{"compound": "monoclinic O4 Ta1 Zr1", "space_group": "P2_1/c", "method": "r²SCAN", "volume [Å³ per atom]": 12.3}
{"compound": "La3Bi5O8I4Cl4", "space_group": "Pmm2", "method": "r2SCAN+rVV10", "volume [Å³ per atom]": 22.1}
{"compound": "tetragonal Al4 As4 Pd1 Zn1", "space_group": "I-4", "method": "r²SCAN", "volume [Å³ per atom]": 22.6}
{"compound": "triclinic calcium pyrovanadate", "space_group": "P-1", "method": "r²SCAN", "volume [Å³ per atom]": 13.1}
{"compound": "hexagonal Ir3 Y1", "space_group": "P6_3/mmc", "method": "r²SCAN", "volume [Å³ per atom]": 17.5}
{"compound": "monoclinic dibismuth tetroxide", "space_group": "P2/c", "expt.": "BiO2 (P21/m): volume 23.80 Å³/atom (298 K, diffraction)", "method": "r²SCAN", "volume [Å³ per atom]": 14.5}
{"compound": "triclinic Au7 F48 Hg1 Sb7 Tc1", "space_group": "P1", "method": "r2SCAN+rVV10", "volume [Å³ per atom]": 14.7}
{"compound": "tetragonal perovskite TiSnO3", "space_group": "P4mm", "method": "r2SCAN+U", "volume [Å³ per atom]": 13.3}
{"compound": "TaMnGa4Al2", "space_group": "P4/mmm", "method": "r²SCAN", "volume [Å³ per atom]": 15.1}
{"compound": "cubic sodium orthotantalate", "space_group": "I-43m", "method": "HSE06", "volume [Å³ per atom]": 12.2}
{"compound": "La2Y3Ni10Rh2", "space_group": "Imm2", "method": "PBEsol", "volume [Å³ per atom]": 15.9}
{"compound": "orthorhombic Ca4 Hf1 N4", "space_group": "Cmcm", "method": "r²SCAN", "volume [Å³ per atom]": 17.0}
{"compound": "hexagonal cobaltous chromate", "space_group": "P622", "expt.": "CoCrO4 (Cmcm): volume 11.92 Å³/atom (diffraction)", "method": "r2SCAN+U+rVV10", "volume [Å³ per atom]": 22.4}
{"compound": "Ta3V3Ni16Si7", "space_group": "Fmm2", "method": "r²SCAN", "volume [Å³ per atom]": 11.7}
{"compound": "monoclinic F6 K1 La1 O1 Ti1", "space_group": "P2_1", "method": "r²SCAN", "volume [Å³ per atom]": 14.8}
{"compound": "monoclinic Ba2 Be2 Hf1 O6", "space_group": "C2/m", "method": "r²SCAN", "volume [Å³ per atom]": 13.4}